Calculated properties

RPBE//rev-vdW-DF2 run on Mo1 Si2 (I4/mmm), (112) slab, outer planes as cut: Si/Mo/Si/Si at depths of 0.0/0.6/1.3/2.0 Å, axes: 3.2 × 3.2 × 7.9 Å (remark: not checked against measurements) finished: vacuum work function = 4.63 eV; vs experimental value: Mo1 Si2 (I4/mmm): work function = 4.73 eV
rev-vdW-DF2 run on HfSi (Pnma), (101) surface, outer planes as cut: Hf/Hf/HfSi/Si at depths of 0.0/0.4/1.5/1.9 Å, axes: 6.9 × 3.8 × 5.2 Å (remark: not checked against measurements) finished: vacuum work function = 3.95 eV
RPBE on rescaled PBEsol geometries run on Ti (P6_3/mmc), (01-14) slab, miscut from (0001), without reconstruction (remark: not checked against measurements) finished: vacuum work function = 3.50 eV; vs experimental value: Ti (hcp, P63/mmc): work function = 4.33 eV
optB88-vdW//rev-vdW-DF2 run on Al5 W1 (P6_322), (10-11) slab, outer planes as cut: Al/W/Al/W at depths of 0.0/0.3/0.6/0.9 Å (remark: not checked against measurements) finished: vacuum work function = 4.46 eV
LDA on rescaled PBEsol geometries run on N1 Ti1 (Fm-3m), (201) slab, miscut from (100), without reconstruction (remark: not checked against measurements) finished: vacuum work function = 3.32 eV; vs experimental value: N1 Ti1 (Fm-3m): work function = 3.75 eV
LDA on rescaled PBEsol geometries run on Pb (Fm-3m), (332) slab, miscut from (111), without reconstruction (remark: not checked against measurements) finished: vacuum work function = 4.04 eV; vs experimental value: Pb (fcc, Fm-3m): work function = 4.25 eV (photoelectric emission)
DFT (r2SCAN) run on Pt (Fm-3m), (110) surface, 15.3 Å slab, relaxed in the 1×1 cell, cut between atomic planes 1.39 Å apart (remark: a lower, probably false magnetic state was set aside) finished: vacuum work function = 5.34 eV; vs experimental value: work function = 5.4 eV ((110) face)
rev-vdW-DF2 run on Si2 V1 (P6_222), (10-11) slab, outer planes as cut: V/VSi/Si/Si2 at depths of 0.0/0.6/1.1/1.7 Å (remark: not checked against measurements) finished: vacuum work function = 3.97 eV; vs experimental value: Si2 V1 (P6222): work function = 3.2 eV (298 K)
DFT (r2SCAN) run on Al3 Pd2 (P-3m1), (0001) slab, D513 structure, 15.5 Å slab, relaxed in the 1×1 cell, cut between atomic planes 1.50 Å apart, with Al outermost on both sides finished: vacuum work function = 4.39 eV
r2SCAN+rVV10 run on Au-doped Co(0001) with 0.25 ML Au substituted in the surface layer (remark: the added element's arrangement is assumed) finished: vacuum work function = 5.30 eV
rev-vdW-DF2 run on graphene under 3% of biaxial tension finished: vacuum work function = 4.64 eV
optB88-vdW//rev-vdW-DF2 run on Al1 Cu1 (C2/m), (310) slab, outer planes as cut: Al/Al/Al/Cu at depths of 0.0/0.1/0.2/0.5 Å, axes: 12.1 × 4.1 × 6.9 Å (remark: not checked against measurements) finished: vacuum work function = 4.58 eV
RPBE//rev-vdW-DF2 run on Ni1 Si1 (Pnma), (111) slab, outer planes as cut: Si/Ni/Ni/Si at depths of 0.0/0.7/1.0/1.7 Å, axes: 5.2 × 3.4 × 5.6 Å (remark: not checked against measurements; the surface reconstructs far from this termination) finished: vacuum work function = 4.66 eV; vs experimental value: Ni1 Si1 (Pnma): work function = 4.82 eV
r2SCAN+rVV10 on rescaled PBEsol geometries run on Al1 Ni1 (Pm-3m), (210) slab, unreconstructed, vicinal to (110), most stable step-edge termination (PBEsol, mid-range chemical potentials), lowest-coordinated atom 8-fold Al, excess of 0.5 Al atoms per period relative to bulk plus terraces (remark: not checked against measurements) finished: vacuum work function = 4.44 eV; vs experimental value: Al1 Ni1 (Pm-3m): work function = 4.8 eV (single crystal, (110) face)
RPBE on rescaled PBEsol geometries run on Ru (P6_3/mmc), (6-1-50) slab, miscut from (10-10), no reconstruction, short first interlayer spacing on the terrace, second-lowest-energy step-edge termination (PBEsol), minimum coordination number 5 at Ru (remark: not checked against measurements) finished: vacuum work function = 4.37 eV; vs experimental value: Ru (hcp, P63/mmc): work function = 4.8 eV (polycrystal)
r2SCAN+rVV10//rev-vdW-DF2 run on Nb1 Si2 (P6_422), (11-21) slab, outer planes as cut: NbSi/Si/Si/NbSi at depths of 0.0/0.1/1.5/1.6 Å (remark: not checked against measurements) finished: vacuum work function = 4.30 eV; vs experimental value: Nb1 Si2 (P6222): work function = 4.18 eV (298 K)
DFT (PBEsol) run on Al1 Ru1 (Pm-3m), (3 3 -1) free surface, vicinal of (110), no reconstruction, 2nd-lowest-energy step termination at mid-range μ in PBEsol, lowest CN = 7 (Ru), Al step excess of −0.5 atoms per period over bulk and terrace contributions (remark: not checked against measurements) finished: vacuum work function = 4.81 eV
DFT (r2SCAN) run on Cu (Fm-3m), decohesion at a (111) layer of silver atoms substituting for copper, 4.52 Ag atoms/nm² (1 per 4 primitive surface cells), charge-neutral supercell, cleaved between atomic layers 2.06 Å apart, Ag on the relaxed cleavage surface finished: vacuum work function (of the face with Ag) = 4.78 eV
DFT (PBEsol) run on Ni1 Si2, (223) slab, CaF2 type, unreconstructed, vicinal of (111), intact Si-Ni-Si terrace layer, 3rd lowest-energy edge (PBEsol, midpoint μ), min. CN = 4 at Ni, ΔN_Si = −1 per period vs. bulk + terraces (remark: not checked against measurements) finished: vacuum work function = 4.54 eV
RPBE on rescaled PBEsol geometries run on Co1 Si2, (553) slab, CaF2 type, unreconstructed, vicinal of (111), intact Si-Co-Si terrace layer, lowest-energy edge (PBEsol, midpoint μ), min. CN = 6 at Co, stoichiometric (remark: not checked against measurements) finished: vacuum work function = 4.88 eV
r2SCAN+rVV10//rev-vdW-DF2 run on Al3 Nb1 (I4/mmm), (110) slab, outer planes as cut: Al2/AlNb/Al2/AlNb at depths of 0.0/1.4/2.7/4.1 Å, axes: 3.8 × 3.8 × 8.6 Å (remark: not checked against measurements) finished: vacuum work function = 4.02 eV
optB88-vdW//rev-vdW-DF2 run on Ni2Si (Pnma), (102) surface, outer planes as cut: Si/Si/Si/Ni at depths of 0.0/0.1/0.2/0.4 Å, axes: 5.0 × 3.7 × 7.0 Å (remark: not checked against measurements) finished: vacuum work function = 4.88 eV; vs experimental value: Ni2Si (Pnma): work function = 4.94 eV
RPBE run on two layers of pseudomorphic Ag on W(110) (remark: the added element's arrangement is assumed) finished: vacuum work function = 4.14 eV
rev-vdW-DF2 run on VAl3 (I4/mmm), (102) surface, axes: 3.8 × 3.8 × 8.3 Å (remark: not checked against measurements) finished: vacuum work function = 4.26 eV
rev-vdW-DF2 run on Si1 Ti1 (Pnma), (111) slab, outer planes as cut: Si/Si/Ti/Si at depths of 0.0/0.3/1.0/1.1 Å, axes: 6.5 × 3.6 × 5.0 Å (remark: not checked against measurements) finished: vacuum work function = 4.80 eV
rev-vdW-DF2 run on Ir1 Si1 (Pnma), (102) slab, outer planes as cut: Ir/Si/Ir/Si at depths of 0.0/0.6/0.9/1.0 Å, axes: 5.6 × 3.3 × 6.3 Å (remark: not checked against measurements) finished: vacuum work function = 5.23 eV; vs experimental value: Ir1 Si1 (Pnma): work function = 5.08 eV (photoemission in UHV)
RPBE//rev-vdW-DF2 run on Si2 W1 (I4/mmm), (001) slab, outer planes as cut: Si/W/Si/Si at depths of 0.0/1.3/2.6/3.9 Å, axes: 3.2 × 3.2 × 7.9 Å (remark: not checked against measurements) finished: vacuum work function = 4.45 eV; vs experimental value: Si2 W1 (I4/mmm): work function = 4.62 eV
optB88-vdW//rev-vdW-DF2 run on Al3 Zr1 (I4/mmm), (103) slab, outer planes as cut: Al/Zr/Al/Al at depths of 0.0/0.5/0.8/1.2 Å, axes: 4.0 × 4.0 × 17.3 Å (remark: not checked against measurements) finished: vacuum work function = 4.37 eV; vs experimental value: Al3 Zr1 (phase not stated): work function = 3.31 eV (1400 K, approximate)
rev-vdW-DF2 run on Sc1 Si1 (Cmcm), (010) slab, outer planes as cut: Si/Si/Sc/Sc at depths of 0.0/1.6/2.2/4.4 Å, axes: 4.0 × 9.9 × 3.7 Å (remark: not checked against measurements) finished: vacuum work function = 5.56 eV
r2SCAN+rVV10 run on (100) facet of Fe finished: vacuum work function = 3.82 eV
rev-vdW-DF2 run on Pt1 Si1 (Pnma), (100) slab, outer planes as cut: Pt/Pt/Si/Si at depths of 0.0/0.1/1.0/1.9 Å, axes: 5.7 × 3.6 × 6.0 Å (remark: not checked against measurements) finished: vacuum work function = 5.45 eV; vs experimental value: Pt1 Si1 (Pnma): work function = 5.4 eV (300 K)
RPBE//rev-vdW-DF2 run on Mo5 Si3 (I4/mcm), (110) slab, outer planes as cut: Mo2/Si/Mo2/Si2 at depths of 0.0/0.9/1.0/2.1 Å, axes: 9.7 × 9.7 × 4.9 Å (remark: not checked against measurements) finished: vacuum work function = 4.22 eV